{"compound": "triclinic InB3SbAs3", "space_group": "P1, no. 1", "method": "DFT (r2SCAN)", "θD from elastic constants [K]": 431.5}
{"compound": "InAl2Sb3", "space_group": "Imm2", "method": "DFT (LDA)", "calculated minimum direct energy gap [eV]": 0.587}
{"compound": "hexagonal Y3Au2Pd3 intermetallic", "space_group": "P-62m, no. 189", "method": "PET-OMat-S (machine-learned potential)", "remark": "without LO-TO splitting", "highest optical phonon frequency at Γ [cm^-1]": 157}
{"compound": "rhombohedral Ag3Au3Sn2 intermetallic", "space_group": "R3m, no. 160", "method": "DFT (LDA)", "DOS within ~0.2 eV of EF [states/eV per atom]": 0.223}
{"compound": "tetragonal CrCo7 intermetallic", "space_group": "P4/mmm, no. 123", "system": "+3% (001) biaxial strain, out-of-plane dimension fixed", "method": "DFT (r2SCAN)", "net magnetization [μB/atom]": 1.95}
{"compound": "trigonal bismuth oxide Bi2O3", "space_group": "P31c, no. 159", "system": "biaxially strained by -3.6% in the (0001) plane", "method": "DFT-PBEsol", "mean atomic volume [Å^3/atom]": 14.4, "observed": "unstrained Bi2O3 (P-421c): volume 16.88 Å³/atom (diffraction)"}
{"compound": "Ag2SnSiTe4", "space_group": "P1", "system": "+4.5% uniaxial strain along [010], other dimensions held", "method": "DFT-PBEsol", "remark": "doubtful: the gap is so narrow that the bands may be inverted", "me* [m₀]": 0.43}
{"compound": "monoclinic InGa4P2N2Sb", "space_group": "Cm, no. 8", "system": "5 GPa", "method": "DFT (r2SCAN)", "lattice constant a [angstrom]": 12.31, "b-axis length [angstrom]": 3.664, "unit cell dimension c [angstrom]": 9.107, "density [g/cm3]": 5.669, "average distance from each atom to its closest neighbor [angstrom]": 2.107, "shortest Sb–neighbor distance in the first coordination shell [angstrom]": 2.549}
{"compound": "monoclinic barium vanadium iodide BaVI4", "space_group": "P2/m, no. 10", "method": "HSE06+D3(BJ)", "calculated band-gap energy [eV]": 3.29}
{"compound": "monoclinic PtCd2Ag2 intermetallic", "space_group": "Cm, no. 8", "method": "hybrid DFT (HSE06)", "heat of formation [eV per atom]": -0.20}
{"compound": "CS14", "space_group": "R-3m", "system": "at 1 GPa", "method": "HSE06+D3", "calculated minimum direct energy gap [eV]": 3.605}
{"compound": "WNi4Al", "space_group": "F-43m", "method": "DFT-PBEsol", "DOS within ~0.2 eV of EF [states/eV per atom]": 1.067, "DOS spin polarization near EF [%]": -1.10, "Hill shear modulus [GPa]": 96.72, "VRH-averaged elastic modulus E [GPa]": 255.7, "C11 [GPa]": 336.4, "C12 [GPa]": 190.6}
{"compound": "HfTaS2Se2", "system": "sheet, strained +2.4% along both in-plane axes", "method": "PET-OMat-S (machine-learned potential)", "strain-induced change in total energy [meV/atom]": 11.20, "mean normal membrane stress (tension positive) [N/m]": 1.950}
{"compound": "orthorhombic TiTaCu5Pt intermetallic", "space_group": "Pmm2, no. 25", "method": "DFT-PBEsol", "bulk modulus B0 [GPa]": 177}
{"compound": "trigonal W3ZrS7Te", "space_group": "P3m1, no. 156", "method": "rev-vdW-DF2", "mean atomic volume [Å^3/atom]": 19.8}
{"compound": "cubic CsRbNaYCl6", "space_group": "F-43m, no. 216", "system": "-2.4% (001) biaxial strain, out-of-plane dimension fixed", "method": "DFT (r2SCAN)", "strain-induced change in total energy [meV/atom]": 8.206, "average in-plane stress (tensile positive) [GPa]": -1.661}